Calculated properties

At the r2SCAN+D3(BJ) level, a Xe_{i}^{0} center in CsCdVCl6 (space group P312) (27-atom cell, from the pure elements) (remark: doubtful: the cells may be in different spin or electronic states, so their differences needn't come from the stated change) shows a defect formation enthalpy ΔH_f of -0.10 eV.
According to MACE-MPA-0 (machine-learned potential), Cs4RhO4 (space group I4/m) (remark: not the ground state) has a Hill shear modulus of 7.49 GPa, a Young's modulus (Voigt–Reuss–Hill average) of 20.38 GPa, a C11 of 44.76 GPa, a C12 of 18.59 GPa, a C13 of 15.90 GPa and a C33 of 32.81 GPa.
According to DFT (LDA), the (101) surface of Cs2TeCl4I2 (space group I4/mmm) (12.5 Å film) has an ionization potential (IP) of 6.08 eV.
According to DFT (r2SCAN), the (11-20) surface of LiBa2AgP2 (space group P-6m2) (6.7 Å film) has an ionization potential (IP) of 2.82 eV.
According to vdW-DF3-opt1, Sb substituting for Te (site 2 of 3) in Cd6SSe2Te3 (space group Cm) (11.1% Sb) has a computed gap between the highest occupied and lowest unoccupied levels of 0.000 eV.
At the r2SCAN+rVV10 level, a Ni_{Au} center in AuSb2S2 (space group P-1) (1 in 6) shows a DOS within ~0.4 eV of E_F of 0.200 states/eV per atom.
According to r2SCAN+SOC, a Mg_{Cd}^{0} center in MgCdTe2 (space group C2/m) (48-atom cell) (remark: doubtful: the average over energy may be far from the value at the Fermi level itself, and can even change the other way) has a DOS within ~0.4 eV of E_F of 0.249 states/eV per atom.
At the DFT (LDA) level, the (101) surface of Cu2PSe4 (space group I-42m) (4.8 Å film) (remark: doubtful: it includes the strain energy of another functional's geometry) shows a γ_surf of 0.37 J/m².
At the AM05 level, a Cr_{Mg} center in MgO (magnesium oxide) (1 in 27) shows a cell spin magnetic moment of 4 Bohr magnetons and a maximum spin magnetic moment on a single atom of 3.444 Bohr magnetons.
According to DFT (r2SCAN), an Au_{Ag}^{0} center (next to 6 Ag and 6 In) in Au3Ag5In4 (space group P3m1) (48-atom cell) has a DOS within ~0.4 eV of E_F of 0.284 states/eV per atom.
At the MS1 level, Ba3PbO5 (space group P-43m) shows a ΔE_f of -2.15 eV/atom.
At the DFT (PBEsol) level, a Pd_{Pt}^{0} center (next to 4 Pd, 6 Pt and 2 V) in VPt4Pd2 (space group C2/m) (28-atom cell, from the pure elements) shows a defect formation enthalpy ΔH_f of 0.11 eV.
At the optB88-vdW level, a S_{B} center in tetragonal dichromium boride (1 in 8) shows a DOS within ~0.4 eV of E_F of 0.881 states/eV per atom.
At the r2SCAN+D3(BJ)-ATM level, a V_{Ga}^{0} center (site 2 of 2) in HgGa2Se3Te (space group P1) (35-atom cell, from the pure elements) (remark: doubtful: it includes the strain energy of another functional's geometry) shows a defect formation enthalpy ΔH_f of 3.12 eV.
At the DFT (PBEsol) level, MnGaAl2 (100) (space group I4/mmm) (5.6 Å film) shows a workfunction of 4.63 eV.
At the BEEF-vdW level, MnCu2Al Heusler alloy (space group Fm-3m) shows a DOS within ~0.4 eV of E_F of 0.376 states/eV per atom, a near-E_F spin polarization of -13.58 % and a maximum spin magnetic moment on a single atom of 3.519 Bohr magnetons. When it is measured, the ordered moment is 3.7 μB (for Mn, 77 K, neutron diffraction).